compound  symmetry  system  method  result  measured
SnZrBr<sub>6</sub>  C2/m  -  r²SCAN+rVV10  calculated maximum gap around the Fermi energy 1.992 eV; calculated energy gap between occupied and unoccupied states 1.992 eV  -
ZrTi<sub>2</sub>V<sub>6</sub>Mn<sub>3</sub>  Immm  -  r²SCAN  bulk modulus B 181 GPa  -
RbIrTe<sub>2</sub>  R-3m  -  GGA-PBEsol  bulk modulus B 49 GPa  -
Na<sub>2</sub>LiCoH<sub>6</sub>  Fm-3m  -  GGA-PBEsol  VRH Poisson's ratio 0.174; v<sub>L</sub> (polycrystal) 6.334 km/s; v<sub>t</sub> (polycrystal) 3.979 km/s; Θ<sub>D</sub> (elastic) 639.6 K  -
ordered Zn<sub>0.5</sub>Hg<sub>0.5</sub>Se  Cm  -  GGA-PBEsol  calculated band gap 0.00 eV  -
Hf<sub>2</sub>Ti<sub>4</sub>SiGeO<sub>16</sub>  Immm  -  PBEsol0  median of the optical transition energies 9.302 eV  -
InAl3P2Sb2  R3m  (11-20) surface, 8.4 Å film  GGA-PBEsol  calculated band gap 0.93 eV  -
Cs2HfF4Cl2  C2/m  S substituting for Cl, 1 in 8  GGA-PBEsol  net magnetic moment of the simulation cell (spin only) 1 μ_B; largest local spin magnetic moment μ<sub>spin</sub> 0.689 μ_B  -
magnesium telluride (MgTe)  R3m  Te-site Se (Se<sub>Te</sub>) (site 1 of 3), 1/21 substitution  GGA-PBEsol  calculated maximum gap around the Fermi energy 2.324 eV; calculated energy gap between occupied and unoccupied states 2.324 eV  undoped MgTe (F-43m): band gap 3.67 eV (2 K)
In<sub>5</sub>GaPSb<sub>5</sub>  Cm  In-site Mg (Mg<sub>In</sub>) (site 1 of 5), 1/15 substitution  HSE  calculated maximum gap around the Fermi energy 0.248 eV; calculated energy gap between occupied and unoccupied states 0.000 eV  -
TaW<sub>2</sub>Mo<sub>2</sub>  R-3m  -  HSE  calculated band gap 0.00 eV  -
Ti<sub>3</sub>MoAl<sub>2</sub>  P-3m1  -  GGA-PBEsol  volume per atom 15.6 Å³ per atom  -